Calculated properties

DFT-PBEsol run on BPSe4 in I-4, No. 82 (remark: without LO-TO splitting) finished: maximum zone-center phonon frequency (no LO-TO splitting) = 604 cm-1
DFT-PBEsol run on CsCl-type AgSc, +3% uniaxial strain along [001] (remark: without LO-TO splitting) finished: maximum zone-center phonon frequency (no LO-TO splitting) = 167 cm-1
Stillinger-Weber (force field) run on zinc-blende ZnS in F-43m, No. 216, +1.2% biaxial strain in the (001) plane (remark: without LO-TO splitting) finished: maximum zone-center phonon frequency (no LO-TO splitting) = 471 cm-1 [measured: unstrained ZnS (F-43m): highest zone-centre phonon 278 cm⁻¹ (at 16 K, by Raman scattering)]
rev-vdW-DF2 run on AlGaO3 in R3m, No. 160 (remark: without LO-TO splitting) finished: maximum zone-center phonon frequency (no LO-TO splitting) = 716 cm-1
DFT-PBEsol run on Mg2SrSb2 in P-3m1, No. 164, +1% biaxial strain in the (0001) plane (remark: without LO-TO splitting) finished: maximum zone-center phonon frequency (no LO-TO splitting) = 237 cm-1
DFT-PBEsol run on Sb2AlP3 in I-4m2, No. 119 (remark: without LO-TO splitting) finished: maximum zone-center phonon frequency (no LO-TO splitting) = 424 cm-1
PET-OMAD-S (machine-learned potential) run on WC-type TaC in P-6m2, No. 187 (remark: without LO-TO splitting) finished: maximum zone-center phonon frequency (no LO-TO splitting) = 480 cm-1
DFT-PBE run on epsilon-HfH2 (remark: without LO-TO splitting) finished: maximum zone-center phonon frequency (no LO-TO splitting) = 1372 cm-1
DFT-PBEsol run on rock-salt BaTe in Fm-3m, No. 225 (remark: without LO-TO splitting) finished: maximum zone-center phonon frequency (no LO-TO splitting) = 95 cm-1
DFT-r2SCAN run on Al2Ru3Nb in P-3m1, No. 164 (remark: without LO-TO splitting) finished: maximum zone-center phonon frequency (no LO-TO splitting) = 329 cm-1
DFT-PBEsol run on NbTiCN in P4/mmm, No. 123 (remark: without LO-TO splitting) finished: maximum zone-center phonon frequency (no LO-TO splitting) = 614 cm-1
PW91 run on B2 RuSi (remark: without LO-TO splitting) finished: maximum zone-center phonon frequency (no LO-TO splitting) = 209 cm-1
DFT-PBEsol run on δ′-NbN in P63/mmc, +2% biaxial strain in the (0001) plane, other dimensions held (remark: without LO-TO splitting) finished: maximum zone-center phonon frequency (no LO-TO splitting) = 628 cm-1
PBE+D3(BJ) run on CdCl2 in R-3m, No. 166, -1.2% biaxial strain in the (0001) plane (remark: without LO-TO splitting) finished: maximum zone-center phonon frequency (no LO-TO splitting) = 228 cm-1
PET-OMAD-S (machine-learned potential) run on wurtzite BP, -1% biaxial strain in the (0001) plane (remark: without LO-TO splitting) finished: maximum zone-center phonon frequency (no LO-TO splitting) = 806 cm-1 [measured: unstrained BP (zinc blende, F-43m): highest zone-centre phonon 794 cm⁻¹ (300 K, Raman scattering)]
DFT-PBE run on Ga in Cmce, No. 64, at 5 GPa (remark: without LO-TO splitting) finished: maximum zone-center phonon frequency (no LO-TO splitting) = 256 cm-1 [measured: Ga (Cmce) at ambient pressure: highest zone-centre phonon 246 cm⁻¹ (Raman scattering)]
DFT-PBEsol run on β-BiKS2 (remark: without LO-TO splitting) finished: maximum zone-center phonon frequency (no LO-TO splitting) = 251 cm-1
DFT (LDA) run on AlBNSb in R3m, No. 160 (remark: without LO-TO splitting) finished: maximum zone-center phonon frequency (no LO-TO splitting) = 837 cm-1
PET-OMAD-S (machine-learned potential) run on antifluorite Rb2Te (remark: without LO-TO splitting) finished: maximum zone-center phonon frequency (no LO-TO splitting) = 83 cm-1
DFT (LDA) run on NiAs-type SnPt (remark: without LO-TO splitting) finished: maximum zone-center phonon frequency (no LO-TO splitting) = 197 cm-1
PET-OMAD-S (machine-learned potential) run on GaLiSi in F-43m, No. 216 (remark: without LO-TO splitting) finished: maximum zone-center phonon frequency (no LO-TO splitting) = 356 cm-1
PET-OMAD-S (machine-learned potential) run on Ir2AgTi in P4/mmm, No. 123 (remark: without LO-TO splitting) finished: maximum zone-center phonon frequency (no LO-TO splitting) = 224 cm-1
DFT-PBEsol run on Ga2InSb3 in I-4m2, No. 119 (remark: without LO-TO splitting) finished: maximum zone-center phonon frequency (no LO-TO splitting) = 209 cm-1
EAM (force field) run on AlCuNi in P3m1, No. 156 (remark: doubtful: it relaxed to a cell whose proportions differ from the given one's by over 8%; without LO-TO splitting) finished: maximum zone-center phonon frequency (no LO-TO splitting) = 250 cm-1